Simulation summary

r2SCAN+rVV10 gives intermetallic Na2BaMgBi2 (Pmc2_1, No. 26) a theoretical density of 5.43 g/cm^3, an energy above the lowest-energy combination of other phases of 31 meV per atom and a cohesive energy per atom of 2.61 eV/atom.

r2SCAN gives magnesium antimonate (P-31m, No. 162) a ΔHf of -1.9 eV/atom. Experimentally, MgSb2O6 (bystromite (tetragonal), P42/mnm) has a formation enthalpy of -1743 kJ/mol (powder, 298.15 K, high-temperature oxide melt solution calorimetry).

r2SCAN predicts that CsLuCdTe3 (cesium lutetium cadmium telluride) (Cmcm, No. 63) has an electronic contribution to the dielectric constant of 6.09.

r2SCAN predicts that NaBaCoH6 (sodium barium cobalt hydride) (F-43m, No. 216) has an average volume per atom of 12 Å³ per atom.